According to r²SCAN, Al5Cu2Sr [Immm, #71] has an unscreened intraband plasma energy of 5.07 eV, a lowest of the three principal unscreened plasma energies of 4.40 eV, an energy of the lowest plasmon mode of 14.06 eV, a total solar absorptance of an opaque surface of 39 %, a VLT (10 nm film) of 11 % and a spectral width of the hyperbolic regime of 0.06 eV.
According to r²SCAN, MgNa2F4 [Pbam, #55] has a mean Bader atomic volume of sodium of 8.0 Å3, a mean Bader atomic volume of magnesium of 4.5 Å3 and a mean Bader atomic volume of fluorine of 15.3 Å3.
At the r²SCAN level, AgTiZr2N [P4/mmm, #123] shows a g(EF) of 0.44 per eV per atom.
At the HSE level, AgBiP2S6 [P-1] shows a calculated minimum direct band gap of 2.13 eV, a calculated band-gap energy (incl. SOC) of 1.56 eV and a calculated minimum vertical band gap in the presence of SOC of 1.78 eV. In the lab, it shows a band gap of 1.7 eV (powder, 295 K, diffuse reflectance).
At the r2SCAN+U level, Cr4Cu2CaBa4F28 [C2, #5] shows a calculated minimum direct band gap of 0.41 eV.
According to r2SCAN+rVV10, CdBa2P2 [Cmc21, #36] has an electron density-of-states effective mass of 0.26 m_e, an effective conduction band density of states (300 K) of 3.4e+18 per cm³, a CB1–CB2 separation of 0.53 eV, a mh* of 0.55 m_e, a hole DOS effective mass of 0.61 m_e and a valence band effective density of states Nv at 300 K of 1.2e+19 per cm³.
At the r2SCAN+rVV10 level, C6H8MnN8O4 [Pnnm, #58] shows an atomic volume of 10.5 Å3/atom. When C6H8MnN8O4 (Pnnm) is measured, the volume is 10.92 Å³/atom (293 K, diffraction).
At the r²SCAN level, PtRh8Y3 [R-3m, #166] shows an atomic volume of 17.2 Å3/atom.
At the r²SCAN level, Ba3In2MoO9 [Immm] shows an electric field gradient Vzz at Mo of 1.23 ×10²¹ V/m², a ηQ(Mo) of 0.67, a magnitude of CQ(Mo) of 0.653 MHz and a highest pure quadrupole resonance frequency of molybdenum of 0.183 MHz.
At the r²SCAN level, Ba3Bi2MgO9 [P-3m1] shows a rigidity modulus of 75.3 GPa, an elastic modulus of 186 GPa, a lateral contraction ratio ν of 0.23, a ρ_calc of 7.47 g cm⁻³, a bulk modulus of elasticity of 116 GPa and a universal elastic anisotropy index of 0.04.
According to r²SCAN, Zr3PSe3 [P21/m] has a plasma frequency ωp of 2.99 eV, a √⟨v_F²⟩ of 4.61 ×10⁵ m/s, a product of electrical resistivity ρ and carrier mean free path λ of 27.4 ×10⁻¹⁶ Ω m², a minimum unscreened plasma frequency of 1.20 eV, an ωp,max of 4.02 eV and a resistivity–mean free path product along the best axis of 17.3 ×10⁻¹⁶ Ω m².
At the r²SCAN level, Cu3AsO4 [P-43m] shows an average Bader charge of Cu of 0.74 e, an average Bader charge of As of 2.67 e and an average Bader charge of O of -1.22 e.
According to r2SCAN+rVV10, ZrTeSe4 [P2/m, #10] has an elastic stiffness constant C44 of 39.4 GPa, an elastic stiffness constant C55 of 11.2 GPa, an elastic stiffness constant C66 of 9.8 GPa, an elastic stiffness constant C15 of -0.2 GPa, an elastic stiffness constant C25 of -4.8 GPa and an elastic stiffness constant C35 of 4.1 GPa.
At the HSE level, CaBiO3 [R3] shows a calculated band gap Eg of 3.08 eV.
According to r2SCAN+rVV10 shifted to the HSE06 gap, C4H10Cl2GaN [P21/c] has a refractive index in the long-wavelength limit of 1.63, an ion-clamped dielectric constant of 2.65, an index of refraction n for 589 nm light of 1.64, a long-wavelength Δn of 0.045, a birefringence Δn at 589 nm of 0.048 and a V-number of 53.
At the r²SCAN level, ZnPtSb [F-43m, #216] shows an atomic volume of 19.8 Å3/atom.
According to r²SCAN, Sn3La9C2 [P-3m1, #164] has a ρλ figure of merit along the worst transport axis of 23.3 ×10⁻¹⁶ Ω m² and a current spin polarisation P of -14 %.
According to r²SCAN, La2CoSi3 [Fmmm] has a mean Bader atomic volume of lanthanum of 22.2 Å3, a mean Bader atomic volume of cobalt of 18.1 Å3 and a mean Bader atomic volume of silicon of 21.8 Å3.
At the r²SCAN level, Y2Fe2Co15 [R-3m] shows a ρλ figure of merit along the worst transport axis of 18.0 ×10⁻¹⁶ Ω m² and a current spin polarisation P of 80 %.
According to r2SCAN+rVV10, KNaCeBr6 [P42nm] has a K 3p orbital occupancy per atom of 6.0, a mean energy of the filled potassium 3p states measured from the valence band edge of -11.72 eV, a Ce 5d orbital occupancy per atom of 2.0, a Ce 4f orbital occupancy per atom of 1.0, a mean energy of the filled cerium 4f states measured from the valence band edge of -0.88 eV and a Br 4p orbital occupancy per atom of 5.4.
According to r²SCAN, ZnRaOS [Cmcm, #63] has an average Bader charge of Ra of 1.56 e, an average Bader charge of Zn of 1.06 e, an average Bader charge of O of -1.40 e and an average Bader charge of S of -1.22 e.
At the r²SCAN level, Zr3Ti3SiAs2 [P-62m] shows a plasma frequency ωp of 1.83 eV, a √⟨v_F²⟩ of 2.69 ×10⁵ m/s, a product of electrical resistivity ρ and carrier mean free path λ of 41.8 ×10⁻¹⁶ Ω m², a minimum unscreened plasma frequency of 1.79 eV, an ωp,max of 1.85 eV and a resistivity–mean free path product along the best axis of 40.6 ×10⁻¹⁶ Ω m².
At the r²SCAN level, Ca2GdSbO6 [Pc] shows a ΔE_hull of 0.0 meV atom⁻¹, a crystal binding energy relative to isolated atoms of 5.68 eV per atom, a ρ_calc of 5.74 g cm⁻³ and a ΔEf with SOC of -2.902 eV per atom.
According to r²SCAN, Na2Ta2P6O21 [P63/m, #176] has an average Bader charge of Na of 0.90 e, an average Bader charge of Ta of 3.18 e, an average Bader charge of P of 3.89 e and an average Bader charge of O of -1.50 e.
At the r²SCAN level, SnAu2Sr2 [Immm, #71] shows a PDOS(EF) of strontium 4d orbitals per eV per atom of Sr of 0.25, a PDOS(EF) of gold 5d orbitals per eV per atom of Au of 0.050, a PDOS(EF) of tin 5s orbitals per eV per atom of Sn of 0.018 and a PDOS(EF) of tin 5p orbitals per eV per atom of Sn of 0.40.
At the r²SCAN level, Ni9CoTi2 [P4/mmm, #123] shows a μ_Ti of -0.06 μB and a μ_Co of 2.19 μB.
According to r²SCAN, Al3GaNi4 [P4/mmm, #123] has an electric field gradient Vzz at Ga of -1.21 ×10²¹ V/m², a ηQ(Ga) of 0.00, a magnitude of CQ(Ga) of 4.99 MHz and a highest pure quadrupole resonance frequency of gallium of 2.49 MHz.
At the r²SCAN level, Cu4AuZn5 [P4/mmm] shows a rigidity modulus of 37.0 GPa, an elastic modulus of 102 GPa, a lateral contraction ratio ν of 0.37, a ρ_calc of 9.88 g cm⁻³, a bulk modulus of elasticity of 135 GPa and a universal elastic anisotropy index of 9.9.
According to r2SCAN+U shifted to the HSE06 gap, o-erbium manganite has a refractive index in the long-wavelength limit of 2.22, an ion-clamped dielectric constant of 4.94, an index of refraction n for 589 nm light of 2.37, a long-wavelength Δn of 0.138, a birefringence Δn at 589 nm of 0.226 and a direct-transition absorption onset at α = 1 × 10⁴ cm⁻¹ of 2.71 eV.
At the r2SCAN+rVV10 level, InMg3Te4 [I-42m, #121] shows a g(EF) of 0.43 per eV per atom.
At the r²SCAN level, Ga2MgSr [Pnma, #62] shows a volume-normalised absorption cross-section of a small spherical particle in water over 400–700 nm of 16 μm²/μm³ and a volume-normalised absorption cross-section of a small spherical particle in water over 700–1350 nm of 7.4 μm²/μm³.
At the r2SCAN+rVV10 level, C32H22Cd2N6O14 [P-1, #2] shows an average Bader charge of Cd of 1.41 e, an average Bader charge of C of 0.43 e, an average Bader charge of O of -1.03 e, an average Bader charge of N of -0.75 e and an average Bader charge of H of 0.11 e.